Calculated properties

r²SCAN+rVV10 predicts that HfCaCl₆ (P312, no. 149) has an atomic volume of 28.4 Å³ per atom. r²SCAN+U gives CrGaO₃ (C2/m, no. 12) a magnetic moment per atom of 0.00 μB/atom. DFT (r2SCAN) gives VFeLi₂O₄ (Pm, no. 6) a mass per unit volume of 3.51 g/cc and a cohesive energy of 5.14 eV atom⁻¹. hybrid DFT (HSE06) gives IrMg₂H₅ (Cmcm, no. 63) a calculated min. direct gap of 1.13 eV. hybrid DFT (HSE06) gives MnLa₂N₃ (Immm, no. 71) a calculated min. direct gap of 1.02 eV and a mass per unit volume of 6.83 g/cc. DFT (r2SCAN) predicts that FeSrH₈ (Ccce, no. 68) has a formation energy of -0.21 eV atom⁻¹. hybrid DFT (HSE06) predicts that NbSr₅N₅ (Pbcm, no. 57) has an atomic volume of 19.5 Å³ per atom. As measured, it has a volume of 19.22 Å³/atom (diffraction). r²SCAN+rVV10 gives Mn2NiBe (Pmma) a mass per unit volume of 6.38 g/cc, a cohesive energy of 4.04 eV atom⁻¹ and a total density of states (TDOS) at EF of 0.588 per eV per atom. r²SCAN+rVV10 with independent particles and HSE06's gap predicts that InAgRb₂Cl₆ double perovskite (gap: HSE06, wavelength: 589, thickness: 500) has an IPA optical dielectric constant of 3.29. DFT (r2SCAN) predicts that Li₂B₂S₅ (Fmm2, no. 42) has a G of 7.8 GPa. PBEsol with spin-orbit coupling, self-consistent predicts that FeW₂B₂ (P4/mbm, no. 127) has a self-consistent PBEsol magnetocrystalline anisotropy constant K of -3.06 MJ/m³ and a MCA energy per magnetic atom in PBEsol with self-consistent spin-orbit coupling of -1.005 meV. hybrid DFT (HSE06) predicts that HgSrKSb (F4̄3m, no. 216) has a calculated min. direct gap of 1.37 eV. DFT (r2SCAN) predicts that TlHgF3 (Cmcm) has a formation energy of -1.73 eV atom⁻¹. DFT (r2SCAN) predicts that TiAlBO₅ (P2₁, no. 4) has a B0 of 211 GPa. DFT (r2SCAN) gives K2CuAuF6 (I4/mmm) a maximum local magnetic moment of 0.72 μB, a spontaneous magnetization of 0.00 T, a magnitude of the spin polarization at the Fermi level of 0.0 % and a lowest energy among non-FM spin configurations, referenced to FM of -101 meV per magnetic atom. DFT (r2SCAN) predicts that U₄Li₃O₁₂ (Im3̄, no. 204) has an atomic volume of 13.5 Å³ per atom. PBEsol+Gutzwiller gives V₄La₃CaO₁₂ (P4̄2m, no. 111) a ratio of the Gutzwiller effective mass to the band mass of 1.21, a Gutzwiller linear specific-heat coefficient γ per f.u. of 46.6 mJ/(mol K²) and an RMS local magnetic moment along one axis on the most magnetic site (Gutzwiller approximation) of 1.61 μB. r²SCAN+rVV10 gives Cu₃Gd₃Sb₄ (I4̄3d, no. 220) a mass per unit volume of 8.72 g/cc, an energy above the convex hull of competing phases of -12 meV atom⁻¹ and a cohesive energy of 4.49 eV atom⁻¹. r²SCAN+U predicts that FeNa₄O₂F₃ (C2/m, no. 12) has an atomic volume of 11.4 Å³ per atom. DFT (r2SCAN) gives PbBaLi₂O₄ (C2/m, no. 12) a formation energy of -1.83 eV atom⁻¹. DD-r²SCANH with spin-orbit coupling gives cotunnite-type lead bromide (Pnma, no. 62) a calculated band gap of 3.96 eV. In experiments on it, the optical gap is 3.97 eV (8 K, polarized reflectance). r²SCAN+U gives Mn7CrO12 (C2/c) a formation energy of -2.07 eV atom⁻¹. G0W0 from r²SCAN gives Be₅B₂F₁₆ (P4̄, no. 81) a calculated direct–fundamental quasiparticle gap difference (G₀W₀, electron–hole interaction neglected) of 0.01 eV. DFT (PBE) predicts that Lu₃S₄ (Pm3̄m, no. 221) has a magnetic moment per atom of 0.00 μB/atom. a learned potential, on a structure that the potential relaxed and DFT didn't predicts that Na₃BO₃ (sodium orthoborate) (Cc, no. 9) has a volume after relaxation with a machine-learning interatomic potential instead of DFT of 11.95 Å³ per atom, a MLIP formation energy (MLIP-relaxed structure, no DFT relaxation) of -2.183 eV atom⁻¹ and a MLP-predicted formation energy with respect to competing phases for a structure relaxed by the MLP only, without DFT of 47 meV atom⁻¹. As measured, Na3BO3 (P21/c) has a volume of 12.18 Å³/atom (diffraction). r²SCAN+rVV10 predicts that SnAgRb₃O₅ (P1̄, no. 2) has a G of 15 GPa and a Young modulus of 40 GPa. DFT (r2SCAN) predicts that Al₃Co₈Mn₅ (Pm3̄m, no. 221) has an atomic volume of 11.4 Å³ per atom. DFT (r2SCAN) predicts that Sn₆Pt₄As₃Te₃ (R3, no. 146) has an upper edge of the occupied d band of -2.76 eV. DFT (r2SCAN) predicts that CoSc₃C₄ (Immm, no. 71) has a G of 132 GPa and a Young modulus of 322 GPa. DFT (r2SCAN) predicts that BeCO₃ (beryllium carbonate) (Ama2, no. 40) has an electronic dielectric permittivity εel (r2SCAN meta-GGA) of 2.38. DFT (r2SCAN) gives Na3AuO3 (P42/mnm) an electronic dielectric permittivity εel (r2SCAN meta-GGA) of 3.50. DFT (r2SCAN) gives Mn₅F₁₂ (C2/m, no. 12) a formation energy of -2.85 eV atom⁻¹.